trigonal Ni₈AuCoSn₂ (P3m1)
functional: TM
total magnetic moment per atom: 0.2 Bohr magnetons per atom

zinc-blende tin monotelluride
functional: MS-B86bl
volume per atom: 46 Å3/atom
experiment: SnTe (Fm-3m): volume = 31.55 Å³/atom (diffraction)

trigonal Sn₃Ge₂C₇ (P3m1)
functional: PET-OMat-S (machine-learned potential)
enthalpy of formation: 1.0 eV/atom

CO2 (P42/mnm), at 2 GPa
functional: rVV10
remark: without LO-TO splitting
highest phonon wavenumber at q = 0 (without LO–TO splitting): 2279 cm-1
experiment: CO2 (alpha-CO2 (cubic), Pa-3): highest zone-centre phonon = 2344 cm⁻¹ (film, 65 K, infrared transmission spectroscopy)

trigonal Li₃AcAs₂ (P3̄m1)
functional: MGGAC
m_e*: 0.37 m0

tetragonal BAlPSb (P4̄m2)
functional: HSE06
remark: doubtful: it includes the strain energy of another functional's geometry
enthalpy of formation: 0.0 eV/atom

rhombohedral Ga₂Al₅P₇ (R3m), ε_[112̄0] = +2%, uniaxial
functional: HSE06
mean transverse normal strain: -0.529 %

hexagonal In₂HfC (P6₃/mmc)
functional: r²SCAN
elastic constant C33: 185.5 GPa
elastic constant C44: 28.50 GPa
polycrystalline Poisson's ratio ν (Hill average): 0.338
longitudinal acoustic velocity (polycrystalline average): 4.015 km s⁻¹
transverse acoustic velocity v_T in polycrystalline form: 1.985 km s⁻¹
Debye temperature derived from elastic moduli: 251.0 K